Calculated properties

We ran MACE-MPA-0 (machine-learned potential) on Mg2SnSe2Te [P3m1] (under 1.5 GPa) and found that its mean atomic volume is 24.3 Å^3/atom. We ran PBEsol on KNaAl2Te4 [I422] and found that its a-axis length is 8.316 Å, its cell length c is 6.843 Å, its theoretical density is 4.396 g/cm^3, its mean NN distance is 2.841 Å, its shortest Te–neighbor distance in the first coordination shell is 2.648 Å and its longest center-to-vertex distance in the Te coordination polyhedron is 2.648 Å. We ran PET-MAD-S 1.6 (machine-learned potential) on hexagonal dicobalt germanide and found that its mean atomic volume is 11.1 Å^3/atom. When GaAl4P5 [I-4m2] (+1% biaxial strain in the (001) plane) is calculated with PBE, the static dielectric constant is 11.0. When CdZnO2 [P3m1] is calculated with LDA (remark: without LO-TO splitting), the highest-frequency Γ mode without LO–TO splitting is 561 cm⁻¹. When CSi5N8 [I-4] (-1% uniaxial strain along [001]) is calculated with GFN1-xTB (tight binding), the CBM effective mass is 0.95 mₑ. We ran r2SCAN on strontium iodide [Fm-3m] (under biaxial strain of +3% in the (001) plane, other dimensions fixed) and found that its hole effective mass (harmonic mean over directions) is 0.659 mₑ, its strain energy per atom is 13.41 meV/atom and its ⟨σ∥⟩ (tension positive) is 1.589 GPa. We ran PBE+U on ScV4Cu3O12 [C2/m] and found that its ΔHf is -2.13 eV per atom. When Al3GaO6 [Cm] (under biaxial strain of -4.5% in the (010) plane, other dimensions fixed) is calculated with PBE+D3(BJ) (remark: doubtful), the hole effective mass (harmonic mean over directions) is 3.145 mₑ. In the lab, Ga2AlN3 (alloy, P63mc) shows a band gap of 4.09 eV (film, photoluminescence peak). When Ga2AlN3 [P3m1] ((0001) in-plane biaxial strain of +3%) is calculated with HSE06@PBE, the calculated direct band gap is 3.169 eV. Experiment gives unstrained Ge3N4 (rhombohedral, R-3) a density of 5.29 g/cm³ (X-ray). Experiment gives unstrained Ge3N4 (β, P63/m) a = 8.038, c = 3.074 Å. We ran PBE on β-germanium(IV) nitride [P63/m] (uniaxial [0001] strain of -0.8%) and found that its a-axis length is 8.142 Å, its cell length c is 3.089 Å, its theoretical density is 5.129 g/cm^3, its mean NN distance is 1.850 Å, its shortest N–neighbor distance in the first coordination shell is 1.850 Å and its longest center-to-vertex distance in the N coordination polyhedron is 1.864 Å. When Ba3HfTi2O9 [Pmm2] is calculated with PBE (remark: doubtful), the hole effective mass (harmonic mean over directions) is 1.276 mₑ. When Si5C4Ge [Imm2] (under biaxial strain of -2.25% in the (001) plane, other dimensions fixed) is calculated with r2SCAN, the mean NN distance is 1.916 Å, the shortest Ge–neighbor distance in the first coordination shell is 2.257 Å and the longest center-to-vertex distance in the Ge coordination polyhedron is 2.258 Å. When PbTiO2Te [Pmm2] is calculated with revPBE (remark: doubtful: it includes the strain energy of another functional's geometry), the ΔHf is -1.38 eV per atom. When antiperovskite ZnCo3C is calculated with LDA, the net spin moment is 0.19 μ_B/atom. When ScInO3 [R3c] ((10-10) in-plane biaxial strain of +1.5%) is calculated with PBEsol, the cell length c is 14.65 Å, the theoretical density is 5.567 g/cm^3, the mean NN distance is 2.081 Å, the shortest O–neighbor distance in the first coordination shell is 2.062 Å, the longest center-to-vertex distance in the O coordination polyhedron is 2.294 Å and the lattice strain perpendicular to the (10-10) planes is -1.355 %. We ran PET-OMAD-S (machine-learned potential) on Hf3Si3N8 [P-6] and found that its C44 is 50.02 GPa, its ν (Hill average) is 0.349, its longitudinal sound velocity vl (polycrystalline) is 5.800 km/s, its polycrystalline transverse sound velocity is 2.793 km/s and its θD from elastic constants is 393.7 K. When SnWO5 [Cc] (under 2 GPa) is calculated with MS2 (remark: doubtful), the hole effective mass (harmonic mean over directions) is 7.377 mₑ. We ran PET-OMat-S (machine-learned potential) on Fe5CoNi4 [P2/m] ((001) in-plane biaxial strain of -0.5%) and found that its strain energy per atom is 0.640 meV/atom and its ⟨σ∥⟩ (tension positive) is -1.874 GPa. When K5AgS3 [P-62m] is calculated with PBEsol (remark: without LO-TO splitting), the highest-frequency Γ mode without LO–TO splitting is 259 cm⁻¹. When unstrained BiSI (Pnma) is measured, the volume is 29.62 Å³/atom (diffraction). When demicheleite-(I) (bismuth sulfide iodide) (uniaxial [010] strain of -1.5%) is calculated with PBE+D3(BJ), the mean atomic volume is 29.8 Å^3/atom. We ran r2SCAN+D3(BJ) on Ge11Sn [P3m1] and found that its ΔHf is 0.03 eV per atom. We ran PBEsol on SnGeBiSb3Te8 [Pm] and found that its ΔHf is -0.05 eV per atom. We ran PBEsol on LaP3O8 [Cm] and found that its hole effective mass (harmonic mean over directions) is 1.774 mₑ.